First-principles data

MACE-MPA-0 (machine-learned potential) run on Sc3CuO (Cmcm) finished: V/N = 16.2 Å³ per atom
PET-MAD-S 1.6 (machine-learned potential) run on LiS2 (Pa-3) finished: V/N = 18.7 Å³ per atom
PET-MAD-S 1.6 (machine-learned potential) run on InGaO3 (P61) finished: V/N = 15.6 Å³ per atom; vs experiment: InGaO3 (P63/mmc): volume = 11.42 Å³/atom (diffraction)
PBEsol run on Sc4CoCu2Ga (R-3m), +2.4% biaxial strain in the (10-10) plane finished: V/N = 16.9 Å³ per atom
MACE-MPA-0 (machine-learned potential) run on ZrGeSiN4 (Imma), -0.5% biaxial strain in the (001) plane finished: V/N = 11.0 Å³ per atom
SevenNet-0 (machine-learned potential) run on Ti2Zr2O (P4/mmm) finished: V/N = 16.7 Å³ per atom
rev-vdW-DF2 run on TaPtTe4 (P2/m) finished: V/N = 27.2 Å³ per atom
PET-MAD-S 1.6+D3(BJ) (machine-learned potential) run on MgPbSSe (P-6m2), -0.8% biaxial strain in the (0001) plane finished: V/N = 22.9 Å³ per atom
SevenNet-0 (machine-learned potential) run on PtAg3Cu4 (Pmm2), -0.75% biaxial strain in the (010) plane finished: V/N = 14.6 Å³ per atom
GFN1-xTB (tight binding) run on Ni5PdSi3 (Amm2) finished: V/N = 13.2 Å³ per atom
r2SCAN run on SnSi3O8 (Immm), -1.5% uniaxial strain along [100] finished: V/N = 8.8 Å³ per atom
r2SCAN run on Ba2TcSe4 (I4/mmm) finished: V/N = 28.1 Å³ per atom